First-principles data

| Compound | Space group | System | Functional | Remark | Result | measured |
|---|---|---|---|---|---|---|
| cubic RuZrS | No. 216 | - | PET-OMat-S (machine-learned potential) | - | minimum optical phonon frequency ω_min at the Γ point (imaginary modes negative) 200.2 1/cm | - |
| tetragonal NbLu2PO8 | No. 111 | - | MACE-MPA-0+D3(BJ) (machine-learned potential) | - | formation energy per atom -3.23 eV per atom | - |
| cubic Pt3Co | No. 221 | +1.5% biaxial strain in the (001) plane | PET-OMat-S (machine-learned potential) | without LO-TO splitting | ω_max(Γ) 185 1/cm | - |
| SnPt3Ge2 | P6/mmm | - | r2SCAN | without LO-TO splitting | ω_max(Γ) 243 1/cm | - |
| trigonal Ag2LuLiP2 | No. 164 | - | MACE-MPA-0 (machine-learned potential) | - | formation energy per atom -0.61 eV per atom | - |
| MgSnO2 | I4mm | -0.5% biaxial strain in the (100) plane | r²SCAN+D3(BJ) | - | ΔE vs. the undeformed cell 0.140 meV/atom; direction-averaged in-plane stress σip (positive for tension) -0.273 GPa | - |
| trigonal Ga5InP5As | No. 156 | - | HSE06 | - | calculated lowest direct band-gap energy E_dir 1.752 eV | - |
| bismuthinite (Bi2S3) | Pnma | -1.6% uniaxial strain along [001] | PET-OMat-S+D3(BJ) (machine-learned potential) | - | atomic volume 24.0 Å^3/atom | unstrained Bi2S3 (Pnma): volume = 25.11 Å³/atom (diffraction) |
| HfMo5Ge2 | P-4m2 | - | r2SCAN | - | mass density 10.67 g/cc; ⟨dNN⟩ 2.559 Å; unit-cell parameter a 4.996 Å; c-axis lattice parameter 5.009 Å; ⟨d⟩ from the Hf site to its 14 NNs 2.912 Å | - |
| rhombohedral indium monosulfide | No. 166 | +3% shear strain between [11-20] and [0001] | r²SCAN+D3(BJ) | without LO-TO splitting | ω_max(Γ) 296 1/cm | unstrained InS (Pnnm): highest zone-centre phonon = 317.6 cm⁻¹ (single crystal, 300 K, Raman scattering) |
| AgHg2InS4 | I-42m | +2% uniaxial strain along [001] | r2SCAN | - | ΔE vs. the undeformed cell 0.762 meV/atom; uniaxial stress (+ tensile, − compressive) 0.488 GPa | - |
| rhombohedral gallium oxide | No. 160 | -1.5% biaxial strain in the (0001) plane | MACE-MPA-0 (machine-learned potential) | - | atomic volume 10.4 Å^3/atom | unstrained Ga2O3 (C2/m): volume = 10.44 Å³/atom (273 K, diffraction) |